compound	space group	case	theory	volume [Å³ per atom]	measured
Sc6InGa2S3	C2/m	-	r²SCAN+rVV10	20	-
tetragonal Ge2HfO8Zr	I-4m2	biaxially strained by +3% in the (100) plane	PET-OMat-S (machine-learned potential)	12	-
rhombohedral H6IrLa	R-3m	biaxially strained by -2.4% in the (11-20) plane	DFT (r2SCAN)	9	-
B4N3As	P3m1	+1.2% biaxial strain in the (0001) plane	DFT (r2SCAN)	8	-
orthorhombic F5InKRb	Pmmm	-	DFT (PBEsol)	20	-
hexagonal OSr	P6_3/mmc	-	DFT (r2SCAN)	17	OSr (Fm-3m): volume = 17.18 Å³/atom (diffraction)
monoclinic CdGe2O4Zn	Pm	-	MACE-MPA-0 (machine-learned potential)	16	-
cubic Ba3GaO	Pm-3m	-	DFT (PBEsol)	31	-
Y2Ir2In	Immm	+1.5% biaxial strain in the (100) plane	hybrid DFT (HSE06)	22	-
tetragonal AsHf	P4/nmm	-	WC	19	-
cubic PbRu	Pm-3m	-	r²SCAN+SOC	18	-
orthorhombic BiSb3Sc4	Cmmm	-	r²SCAN+SOC	26	-
CaZrN2	P4/nmm	-	DFT (r2SCAN)	16	-
triclinic Mo2W	P-1	biaxially strained by +3% in the (010) plane	hybrid DFT (HSE06)	16	-
rhombohedral AlInS6Zn3	R3m	-	PET-OMAD-S+D3(BJ) (machine-learned potential)	19	-
InGaSn2	P4/mmm	-	optPBE-vdW	27	-
rhombohedral Ba2I2Te	R-3m	-	r²SCAN+rVV10	48	-
tetragonal BaK2O7Ta2	I4/mmm	under an applied pressure of 16 GPa	r²SCAN+SOC	13	-
trigonal AgSe2Y	P-3m1	-	DFT (r2SCAN)	24	-
scheelite-type BaMoO4	I41/a	-	PBEsol+U	16	volume = 16.67 Å³/atom (298 K, diffraction)
cubic Ag3CrTe4	P-43m	-	DFT-LDA	31	-
orthorhombic PdRuSi2	Pmc2_1	-	hybrid DFT (HSE06)	14	-
monoclinic Cd3MgSSe3	Pm	-	PET-OMat-S (machine-learned potential)	28	-
rhombohedral BaF6Pt	R-3m	-	DFT-LDA	13	-
tetragonal AlGa2P3	I-4m2	biaxially strained by +1.5% in the (001) plane	WC	21	-
trigonal ordered MoS0.25Se1.75	P3m1	-	r²SCAN+rVV10	20	-
tetragonal AlCaPd	P4/nmm	-	PET-MAD-S 1.6 (machine-learned potential)	22	-
PbHg3ZnS5	R3m	-	hybrid DFT (HSE06)	26	-
hexagonal Au5Y	P-62m	-	DFT (PBEsol)	18	-
rhombohedral ordered In0.4Ga0.6P	R3m	-	GFN1-xTB (tight binding)	24	-
tetragonal Ni2Si2Ta	I4/mmm	-	DFT-LDA	12	-
cubic NbNi3	Pm-3m	-	PET-OMat-S (machine-learned potential)	13	NbNi3 (Pmmn): volume = 12.44 Å³/atom (diffraction)